Computed values

TaTiN2 (P4/mmm), +2.4% biaxial strain in the (001) plane by revPBE → V/N 11 Å³/atom
NaLaZr2O6 (I-42m) by BLYP → V/N 14 Å³/atom
CoTiO$_3$ (R$\bar{3}$, no. 148), (10$\bar{1}$0) in-plane biaxial strain of -1.5% by GGA-PBE → V/N 10 Å³/atom [experimental value: unstrained CoTiO3 (R-3): volume = 10.27 Å³/atom (diffraction)]
half-Heusler NbCoSb (F$\bar{4}$3m, no. 216), (001) in-plane biaxial strain of +0.8% by LDA → V/N 17 Å³/atom
CoPtCu (P3m1, no. 156) by GGA-PBEsol → V/N 13 Å³/atom
CrTiNbN3 (P3m1) by PET-OMat-S (machine-learned potential) → V/N 10 Å³/atom
HfTaTi$_2$O$_8$ (Pmmm, no. 47), (001) in-plane biaxial strain of +0.5% by GGA-PBEsol → V/N 11 Å³/atom
CsBiO$_3$ (Pm$\bar{3}$m, no. 221), ε_[001] = -1.6%, uniaxial by PET-OMat-S (machine-learned potential) → V/N 17 Å³/atom
Ca$_3$SiGe$_5$ (R3, no. 146), (0001) in-plane biaxial strain of -2.4% by PBE+D3(BJ) → V/N 22 Å³/atom
CuSnZn$_2$O$_4$ (C2/m, no. 12) by GGA-PBE → V/N 13 Å³/atom
ordered InSe$_{0.5}$S$_{0.5}$ (R3m, no. 160), (0001) in-plane biaxial strain of +0.75% by PBE+D3(BJ) → V/N 28 Å³/atom
ScTiCu$_2$ (P4/mmm, no. 123), (001) in-plane biaxial strain of -2.4% by GGA-PBEsol → V/N 15 Å³/atom
TiSn2S6 (P-3m1), -1.6% biaxial strain in the (0001) plane by CHGNet 0.3.0+D3(BJ) (machine-learned potential) → V/N 21 Å³/atom
TaV$_2$C$_3$ (P$\bar{6}$m2, no. 187) by GGA-PBEsol → V/N 11 Å³/atom
CuPt-ordered In2PAs (R3m), -1.5% biaxial strain in the (0001) plane by PET-OMAD-S+D3(BJ) (machine-learned potential) → V/N 25 Å³/atom
GeSiC (P3m1, no. 156) by MACE-MPA-0 (machine-learned potential) → V/N 14 Å³/atom
HgAs$_2$O$_6$ (P$\bar{3}$1m, no. 162) by RPBE → V/N 13 Å³/atom [experimental value: volume = 11.28 Å³/atom (293 K, diffraction)]
Hg$_3$Zn$_2$Se$_2$Te$_3$ (R3m, no. 160), ε_[11$\bar{2}$0] = -1.2%, uniaxial by Stillinger-Weber (force field) → V/N 29 Å³/atom
Si3C2Sn (P3m1) by rev-vdW-DF2 → V/N 15 Å³/atom
alpha-SnO (P4/nmm, no. 129), (001) in-plane biaxial strain of -2% by rVV10 → V/N 18 Å³/atom [experimental value: unstrained SnO (P4/nmm): volume = 17.46 Å³/atom (diffraction)]
BaPbTi2O6 (P4/mmm) by GGA-PBE → V/N 13 Å³/atom
hexagonal LaCl$_3$ (P6$_3$/m, no. 176) by revPBE+D3(BJ) → V/N 26 Å³/atom
Si2CGe (P3m1), +0.75% uniaxial strain along [1-100] by CHGNet 0.3.0 (machine-learned potential) → V/N 15 Å³/atom
trigonal AgAlMo2O8 (P-3m1), P = 1.5 GPa by PET-OMAD-S (machine-learned potential) → V/N 14 Å³/atom